First-principles data

Within MVS, HgTeSe2 (C2/m) is found to have a hole eff. mass (directional harmonic avg.) of 0.586 mₑ.
Within HSE06, the point defect Co_Be in zinc-blende beryllium sulfide (on 1 of 27 sublattice sites) (remark: doubtful: it includes the strain energy of another functional's geometry) is found to have an energy of substitution of 0.9 eV.
Ta3Mo2 (I4/mmm) was studied in r2SCAN, where its length of lattice vector a equals 3.229 Å, its unit cell dimension c equals 16.21 Å, its theoretical density equals 14.44 g/cm^3, its mean nearest-neighbor separation equals 2.766 Å and its shortest nearest-neighbor distance equals 2.758 Å.
Within r2SCAN, the point defect As_Se (next to 1 Cu and 1 Nb) in monoclinic KCu₂NbSe₄ (Pm, monoclinic) (on 1 of 16 sublattice sites) is found to have a computed widest DOS gap near the Fermi level EF of 1.099 eV and a computed HOMO-LUMO gap of 0.287 eV.
Within HSE06, a (110) film of GdPtSi (about 7 Å thick) is found to have a work function φ of 3.8 eV.
Se substituting for Sb in RaCdSbF (P4/nmm) (1 in 8) was studied in r2SCAN, where its length of lattice vector a equals 4.729 Å, its unit cell dimension c equals 9.778 Å, its doped-site bond distance d_avg, averaged over the 4 nearest neighbours equals 2.922 Å and its relative change in mean atomic volume equals -0.628 %.
The point defect I_S in trigonal Zr₃SSe₄Te (P3m1, trigonal) (on 1 of 4 sublattice sites) was studied in r²SCAN+rVV10, where its energy of substitution equals 0.9 eV.
Within r2SCAN, tetragonal tantalum phosphide (I4₁md, tetragonal) is found to have a length of lattice vector a of 3.322 Å and a unit cell dimension c of 11.41 Å. As measured, it has a = 3.318, c = 11.339 Å (295 K, powder X-ray diffraction).
Within r²SCAN+D3(BJ)-ATM+SOC, the (100) tetragonal BaAu₂InBi surface (I-4m2, tetragonal) (t_film = 7.0 Å) is found to have a near-Fermi-level density of states (DOS, window half-width ≈ 0.2 eV) of 0.529 states/eV per atom.
The point defect V_Se× (3-fold site) in monoclinic Zr₅P₂Se₄ (C2/m, monoclinic) (33 atoms per supercell) was studied in rVV10, where its mean radial shift ⟨Δr⟩ of the defect's first neighbours (negative if inward) equals 0.147 Å and its largest host-atom relaxation distance equals 0.148 Å.
The point defect Ga_Zn in hexagonal Sc₃Cu₂Zn₃ (P-62m, hexagonal) (on 1 of 9 sublattice sites) was studied in MACE-MPA-0 (machine-learned potential), where its energy of substitution equals -0.5 eV.
triclinic AuTe₂Br (P1, triclinic) was studied in r²SCAN+D3(BJ), where its average volume per atom equals 30 Å³ per atom.
the (11-20) hexagonal BaAg₂ surface (P6/mmm, hexagonal) (t_film = 9.6 Å) was studied in r²SCAN+SOC (remark: doubtful), where its near-Fermi-level density of states (DOS, window half-width ≈ 0.2 eV) equals 0.447 states/eV per atom.
Co3NiAs3S5 (R3) was studied in r2SCAN, where its length of lattice vector a equals 7.851 Å and its unit cell dimension c equals 9.697 Å.
the (10-10) hexagonal Y₃AgAl₃Ge₂ surface (P-62m, hexagonal) (t_film = 18.1 Å) was studied in r2SCAN, where its surface energy equals 1.1 J m-2.
Y3C2 (R-3m) was studied in PBEsol, where its lowest optical phonon frequency at Γ (imaginary shown as negative) equals 62.48 1/cm.
Within HSE06, the (100) triclinic copper niobate surface (P-1, triclinic) (t_film = 7.3 Å) (remark: not the ground state) is found to have a computed energy band gap of 3.2 eV. Experimentally, CuNb2O6 (phase not stated) has a band gap of 1.9 eV (powder, p-type, solution combustion synthesis, calcined at 600 C).
Within HSEsol+SOC, orthorhombic TaPt₂Ni (Pmmn, orthorhombic) is found to have a near-Fermi-level density of states (DOS, window half-width ≈ 0.2 eV) of 0.346 states/eV per atom.
Within HISS, rhombohedral Zr₈Ga₄B₃C (R-3m, rhombohedral) (remark: doubtful: it includes the strain energy of another functional's geometry) is found to have an alloy formation enthalpy from the R-3m parent compounds Zr₂GaC and Zr₂GaB of -2.594 meV atom⁻¹.
Within r²SCAN+rVV10, Mn substituting for Fe in Ba3MgFe2O9 (P-3m1) (1 in 6) is found to have a total spin magnetic moment of the cell of 1 μ_B and a maximum spin magnetic moment on a single atom of 2.431 μ_B.
Within OFR2, the point defect Ga_Si in ThSi2-type yttrium disilicide (I4₁/amd, tetragonal) (on 1 of 36 sublattice sites) (remark: doubtful: it includes the strain energy of another functional's geometry) is found to have an energy of substitution of -0.4 eV.
Within HSE06, the (11-20) surface of Ti4AuC2Sb (P-6m2) (4.7 Å film) is found to have a work function φ of 3.8 eV.
Within PBEsol, the (110) tetragonal Ta₅Mn₄Fe surface (P4/mmm, tetragonal) (t_film = 6.4 Å) is found to have a computed energy band gap of 0.0 eV.
the (100) orthorhombic ordered Mg₀.₅Hg₀.₅Te surface (Pmn2₁, orthorhombic) (t_film = 9.2 Å) was studied in WC, where its ionization energy equals 5.3 eV.
Within r2SCAN, the point defect Bi_Ti× in tetragonal CuTi₂Bi₃ (P-4m2, tetragonal) (24-atom host supercell, chemical potentials taken from the elemental phases) is found to have an E_f of 1.6 eV.
tetragonal Ti₂RuAu (P4/mmm, tetragonal) was studied in HSE06 (remark: doubtful: it includes the strain energy of another functional's geometry), where its formation energy per atom equals -0.6 eV/atom.
ScHfIr2 (Immm) was studied in HSE06, where its computed energy band gap equals 0.0 eV.
Within LDA, the point defect Ti_Ta (5-fold site) in monoclinic potassium tantalate (C2/m, monoclinic) (25% Ti substitution) is found to have a total spin magnetic moment of the cell of 1 μ_B and a maximum spin magnetic moment on a single atom of 0.184 μ_B.
Al substituting for Ga (2-fold site) in CoGa5 (I4/mcm) (1 in 20) was studied in LDA (remark: doubtful: it includes the strain energy of another functional's geometry), where its energy of substitution equals -0.3 eV.
The (11-20) surface of Cd3HgZnS5 (R3m) (6.1 Å film) was studied in SOGGA, where its ionization energy equals 5.7 eV.
A neutral Sr vacancy (12-fold site) in Sr3P2 (P-3m1) (30-atom cell) was studied in HSE06 (remark: doubtful: the moment doesn't fit the electron count, so bands are partly filled on this k-mesh), where its computed widest DOS gap near the Fermi level EF equals 0.937 eV, its computed HOMO-LUMO gap equals 0.000 eV, its total spin magnetic moment of the cell equals 1.5 μ_B and its maximum spin magnetic moment on a single atom equals 0.116 μ_B.
Cr6PdRh (Pm-3) was studied in PBEsol, where its average volume per atom equals 12 Å³ per atom.